How well do first-principles methods describe Rb2HgSnTe4 (I-42m)?

Volume: calculated: HSE06+D3 33.63 Å³/atom; HSEsol 35.5 Å³/atom; GGA-PBE 38.71 Å³/atom; PET-OMAD-S (machine-learned potential) 35.03 Å³/atom; LDA 33.12 Å³/atom; HSE 37.84 Å³/atom; GGA-PBEsol 35.21 Å³/atom; r²SCAN+rVV10 35.82 Å³/atom; r²SCAN 37.4 Å³/atom | measured: 35.31 Å³/atom (100 K, diffraction)
Lattice constant c: calculated: GGA-PBEsol 7.363 Å | measured: 7.353 Å (100 K, diffraction)
Lattice constant a: calculated: GGA-PBEsol 8.748 Å | measured: 8.766 Å (100 K, diffraction)